Computed values

MgYAuGa [F-43m] was studied in r²SCAN (remark: doubtful), where its density of states within about 0.2 eV of the Fermi level equals 0.317 states/eV per atom and its mean Fermi velocity equals 8.886 10⁵ m/s.

Within PBEsol, GaAl4P5 [I-4] is found to have an elastic constant C13 of 65.28 GPa, an elastic constant C33 of 129.2 GPa, an elastic constant C44 of 60.97 GPa, a Poisson's ratio (Hill average) of 0.270, a Vickers hardness (empirical estimate) of 7.104 GPa and a longitudinal speed of sound in a polycrystal of 7.427 km/s.

Within MACE-MPA-0+D3(BJ) (machine-learned potential), KCdPO4 [I-4] is found to have an elastic constant C44 of 3.65 GPa, a Poisson's ratio (Hill average) of 0.419, a longitudinal speed of sound in a polycrystal of 4.199 km/s, a transverse speed of sound in a polycrystal of 1.565 km/s and an elastic Debye temperature of 201.3 K.

Nb2S [P4/nmm, no. 129] (under uniaxial strain of +3% in the [110] direction) was studied in r²SCAN+D3(BJ), where its volume equals 17.1 Å³ per atom.

CdNaKS2 [I-4m2, no. 119] was studied in LDA, where its lowest optical phonon at the zone centre (negative if imaginary) equals 62.11 cm⁻¹.

MgAg2SiS4 [I-42m] (at 2 GPa) was studied in r²SCAN (remark: without LO-TO splitting), where its top optical phonon equals 519 cm⁻¹.

Within PBEsol+SOC, D022 vanadium trialuminide is found to have a density of states within about 0.4 eV of the Fermi level of 0.291 states/eV per atom.

beta-tin [I41/amd, no. 141] was studied in PBEsol, where its lowest optical phonon at the zone centre (negative if imaginary) equals 43.97 cm⁻¹, its resistivity from phonons at 300 K (in the basal plane) equals 8.561 μΩ cm, its resistivity from phonons at 300 K (along c) equals 13.73 μΩ cm, its electron-phonon coupling constant λ equals 0.768 and its electrons' mean free path at 300 K equals 9.134 nm. As measured, it has a resistivity of 9.9 μΩ cm (tetragonal, single crystal, in the basal plane, 293 K), a resistivity of 13.13 μΩ cm (tetragonal, single crystal, along c, 273 K) and an electron–phonon coupling constant of 0.6 (by McMillan's formula, inverted McMillan formula from Tc and the Debye temperature).

Within TM, AlV3 [P4/mmm, no. 123] is found to have a density of states within about 0.4 eV of the Fermi level of 0.869 states/eV per atom.

ordered In0.8Al0.2As [I-4, no. 82] (fixed In4AlP5 cell) was studied in GW (G0W0@HSE06), where its calculated band gap equals 1.64 eV.

ZnCdMnO3 [P-3m1, no. 164] (fixed MgCdZnO3 cell) was studied in HSE06, where its net moment equals 0.83 μB per atom.

Within r²SCAN+SOC, ordered Hf0.75Zr0.25TaN [I4mm, no. 107] is found to have a volume of 14.2 Å³ per atom.